Pb2TiSnO6 (P4/mmm), at 6 GPa; PBE; volume: 12.8 Å³/atom
Mo4Se3S5 (Cm), -2.4% biaxial strain in the (100) plane; GFN1-xTB (tight binding) (remark: doubtful: it relaxed to a cell whose proportions differ from the given one's by over 8%); volume: 17.9 Å³/atom
Ti<sub>2</sub>Ru<sub>4</sub>PtAl<sub>3</sub> (R3m), uniaxially strained by -3% along [0001]; PET-OMat-S (machine-learned potential); volume: 13.9 Å³/atom
anatase IrO<sub>2</sub> (I4<sub>1</sub>/amd); PBEsol; volume: 12.1 Å³/atom [measured: IrO2 (P42/mnm): volume 10.68 Å³/atom (diffraction)]
fluorite-type CuAl<sub>2</sub> (Fm-3m); EAM (force field); volume: 17.0 Å³/atom [measured: CuAl2 (I4/mcm): volume 14.96 Å³/atom (diffraction)]
BaAlSi (P-6m2), (0001)-plane biaxial strain: -0.5%; r2SCAN; volume: 27.6 Å³/atom
InGa<sub>4</sub>ScN<sub>6</sub> (Cm); GFN1-xTB (tight binding); volume: 12.6 Å³/atom
Zr<sub>3</sub>Nb<sub>3</sub>C<sub>2</sub>N<sub>4</sub> (P4mm); PBE; volume: 11.6 Å³/atom
In<sub>5</sub>NP<sub>3</sub>As (Imm2); r2SCAN+D3(BJ); volume: 23.5 Å³/atom
SnPtS<sub>2</sub>Se<sub>2</sub> (Pm), (001)-plane biaxial strain: +3%; PET-OMAD-S+D3(BJ) (machine-learned potential); volume: 19.9 Å³/atom
ordered BeZnS<sub>1.75</sub>Se<sub>0.25</sub> (P3m1); PBE; volume: 17.7 Å³/atom
Sc3In2N5 (R-3m), +1% uniaxial strain along [0001]; PET-OMAD-S+D3(BJ) (machine-learned potential); volume: 11.5 Å³/atom
SnSi4Ge5 (I-4m2); PBE; volume: 23.4 Å³/atom
In<sub>7</sub>PAs<sub>6</sub> (R3), (11-20)-plane biaxial strain: +3%; GFN1-xTB (tight binding); volume: 28.6 Å³/atom
B6AlP7 (R3m); revPBE+D3(BJ); volume: 12.1 Å³/atom
WC-type MoN, (10-10)-plane biaxial strain: -2%; PBE; volume: 9.9 Å³/atom [measured: unstrained MoN (P63mc): volume 10.01 Å³/atom (diffraction)]
LiNiZn2 (Fm-3m); PBEsol; volume: 12.1 Å³/atom
Mn<sub>3</sub>ZnF<sub>8</sub> (P-42m), uniaxially strained by -1.2% along [001]; PBEsol; volume: 11.5 Å³/atom
tetragonal rutile SnO<sub>2</sub>, uniaxially strained by +1.5% along [001]; MACE-MPA-0 (machine-learned potential); volume: 12.6 Å³/atom [measured: unstrained SnO2 (P42/mnm): volume 11.92 Å³/atom (diffraction)]
ordered PbSe<sub>0.6</sub>Te<sub>0.4</sub> (C2/m), (0001)-plane biaxial strain: -0.8%; r2SCAN; volume: 31.3 Å³/atom
ordered Sr<sub>0.5</sub>Ca<sub>0.5</sub>SnO<sub>3</sub> (Imm2); SevenNet-l3i5+D3(BJ) (machine-learned potential); volume: 13.1 Å³/atom
WVSn<sub>2</sub>S<sub>8</sub> (C2/m), uniaxially strained by +0.75% along [010]; PET-OMAD-S (machine-learned potential); volume: 21.5 Å³/atom
Co<sub>3</sub>NiSi<sub>8</sub> (C2/m), (001)-plane biaxial strain: -0.5%; GFN1-xTB (tight binding); volume: 13.8 Å³/atom
2H-WSe<sub>2</sub>, (0001)-plane biaxial strain: -2%; rev-vdW-DF2; volume: 20.3 Å³/atom [measured: unstrained WSe2 (P63/mmc): volume 20.15 Å³/atom (diffraction)]
Pd<sub>3</sub>Pt<sub>3</sub>GeSi<sub>2</sub> (P-6); r2SCAN; volume: 14.7 Å³/atom
ordered Sb<sub>1.5</sub>As<sub>3.5</sub>Ga<sub>2</sub> (R3m); PET-MAD-S 1.6 (machine-learned potential) (remark: doubtful: the cells may differ in a second way, such as a distortion that only some of them made, so their differences needn't come from the stated change); volume: 24.6 Å³/atom
hexagonal MoP; PBE; volume: 14.5 Å³/atom [measured: volume 14.35 Å³/atom (diffraction)]
spinel MgAl<sub>2</sub>S<sub>4</sub>; MACE-MPA-0 (machine-learned potential); volume: 19.1 Å³/atom [measured: MgAl2S4 (Pnma): volume 19.10 Å³/atom (diffraction)]
TaTi<sub>2</sub>Al<sub>6</sub> (C222); PBEsol; volume: 16.5 Å³/atom
Fe3Co3Pt2 (Pmmm), +2.25% uniaxial strain along [100]; MACE-MPA-0 (machine-learned potential); volume: 12.8 Å³/atom
ordered Hf<sub>0.5</sub>Zr<sub>0.5</sub>WS<sub>4</sub> (C2/m); PBE; volume: 20.5 Å³/atom
WS<sub>2</sub> (P6<sub>3</sub>/mmc); vdW-DF-cx; volume: 17.7 Å³/atom [measured: volume 17.68 Å³/atom (diffraction)]